vacancy-ordered double perovskite Rb2SnCl6 (Fm-3m), -3% uniaxial strain along [110]
functional: r²SCAN
volume: 28.9 A^3/atom
experiment: unstrained Rb2SnCl6 (Fm-3m): volume 28.94 Å³/atom (diffraction)

HfTi3Si4 (Pmmm), +3% biaxial strain in the (001) plane
functional: r²SCAN
unit-cell edge length a: 3.813 Å
lattice constant b: 4.416 Å
lattice parameter c: 7.443 Å
mass density: 5.756 g/cm3
average nearest-neighbor distance: 2.647 Å
shortest Hf–neighbor distance in the first coordination shell: 2.710 Å

MnFe5Se6 (P-3m1), -1.2% biaxial strain in the (0001) plane
functional: MACE-MPA-0 (machine-learned potential)
volume: 16.1 A^3/atom

Ga<sub>3</sub>AlAs<sub>4</sub> (Amm2, #38)
functional: r²SCAN
m<sub>h</sub>* (harmonic average over directions): 0.152 m_e

RuCo<sub>2</sub>NiSi<sub>4</sub> (R-3m, #166), -1.2% strain applied along the [11-20] axis
functional: PBE
electronic density of states near the Fermi level (within about 0.2 eV): 0.388 states/eV per atom
total energy per atom referenced to zero strain: 0.839 meV per atom
uniaxial tensile stress (negative in compression): -1.918 GPa

6H-SiC, +1.5% strain applied along the [0001] axis
functional: PBE
theoretical minimum direct band gap: 3.111 eV
experiment: unstrained SiC (cubic, F-43m): smallest direct gap 6.0 eV (300 K)

Ti<sub>2</sub>GeO<sub>6</sub> (C2, #5)
functional: rigid-ion Morse (force field)
remark: doubtful
min. optical phonon freq. at Γ (imag. as negative): 13.84 1/cm

TiSe<sub>2</sub>, ultrathin sheet
functional: r²SCAN
electronic density of states near the Fermi level (within about 0.2 eV): 0.179 states/eV per atom
in-plane ⟨Y<sub>2D</sub>⟩: 67.46 N/m

LiCoPO<sub>4</sub> (Pnma, #62)
functional: rev-vdW-DF2
unit-cell edge length a: 9.062 Å
lattice constant b: 6.265 Å
lattice parameter c: 4.857 Å
mass density: 3.874 g/cm3
average nearest-neighbor distance: 1.680 Å
shortest Co nearest-neighbor distance: 1.981 Å
experiment: a = 10.2, b = 5.92, c = 4.69 Å (300 K, diffraction, on the paper's own axes)

WMoSe2Te2 (P3m1)
functional: r2SCAN+rVV10
remark: doubtful: it includes the strain energy of another functional's geometry
enthalpy of formation: -0.39 eV/atom

KInF<sub>4</sub> (I-4m2, #119)
functional: r²SCAN
electron band mass: 0.76 m_e

La4AgVO8 (Cmmm)
functional: PBE+U
enthalpy of formation: -3.01 eV/atom

MoSeTe (P-6m2, #187)
functional: PBE+D3(BJ)
bulk modulus K: 53 GPa

WMo<sub>2</sub>VTe<sub>8</sub> (Pm, #6), +1% biaxial strain parallel to (001), zero out-of-plane strain
functional: PBE
electronic density of states near the Fermi level (within about 0.4 eV): 0.372 states/eV per atom

In<sub>2</sub>Ga<sub>5</sub>AlP<sub>8</sub> (P3m1, #156), +2% strain applied along the [1-100] axis
functional: PET-OMAD-S (machine-learned potential)
total energy per atom referenced to zero strain: 2.717 meV per atom
uniaxial tensile stress (negative in compression): 2.047 GPa

MoRu (P-6m2), -3.6% biaxial strain in the (0001) plane, other dimensions held
functional: PBE
remark: without LO-TO splitting
ω<sub>max</sub>(Γ): 186 1/cm

SnGeTe<sub>4</sub> (Cmmm, #65)
functional: PBE
electronic density of states near the Fermi level (within about 0.2 eV): 0.904 states/eV per atom

GaAlPSb (P3m1, #156)
functional: SevenNet-0 (machine-learned potential)
enthalpy of formation: -0.30 eV/atom

InAlN<sub>2</sub> (Cm, #8), ε<sub>biax</sub> = -0.8% in the (001) plane
functional: PBE
m<sub>h</sub>* (harmonic average over directions): 0.498 m_e

MoAg (P-6m2)
functional: r²SCAN
volume: 16.3 A^3/atom

TaMnGe4 (C2/m), +2.4% uniaxial strain along [010]
functional: PET-OMat-S (machine-learned potential)
volume: 15.6 A^3/atom

hP12-WB<sub>2</sub>
functional: SevenNet-0 (machine-learned potential)
enthalpy of formation: -0.43 eV/atom

CsPbI2Br perovskite (P4/mmm)
functional: GW (G₀W₀@PBE)
theoretical energy band gap: 1.99 eV

NiPd (C2/m)
functional: PET-OMat-S (machine-learned potential)
modulus of rigidity (Hill average): 56.96 GPa
Young's modulus E in the Hill approximation: 154.4 GPa
isotropic Poisson ratio (VRH): 0.355
isotropic aggregate V<sub>P</sub>: 4.937 km/s
S-wave velocity of the polycrystalline material: 2.339 km/s
elastic Debye temperature θ<sub>D</sub>: 331.8 K

TiMo<sub>3</sub>N<sub>4</sub> (P2/m, #10)
functional: PBE
electronic density of states near the Fermi level (within about 0.2 eV): 0.449 states/eV per atom

TcN (Fm-3m)
functional: AM05
remark: doubtful: it includes the strain energy of another functional's geometry
energy relative to the NiAs-type phase: 450.3 meV per atom

Au
functional: MS2
bulk modulus K: 178 GPa
experiment: bulk modulus 167 GPa (fcc, 298 K)

BaNiS2 (P4/nmm), +2% uniaxial strain along [110]
functional: PBEsol
total energy per atom referenced to zero strain: 3.424 meV per atom
uniaxial tensile stress (negative in compression): 2.725 GPa

Fe<sub>2</sub>Co<sub>7</sub>Ni (P3m1, #156)
functional: PBE
volume: 11.0 A^3/atom

LaCuZr<sub>2</sub>O<sub>6</sub> (P4/mmm, #123)
functional: r2SCAN+D3(BJ)
theoretical minimum direct band gap: 1.588 eV

WMoO<sub>6</sub> (Amm2, #38), +2% biaxial strain parallel to (001), zero out-of-plane strain
functional: PBE
theoretical minimum direct band gap: 1.552 eV

NaLiNb<sub>2</sub>Se<sub>6</sub> (R32, #155), P = 6 GPa
functional: MACE-MPA-0 (machine-learned potential)
volume: 21.8 A^3/atom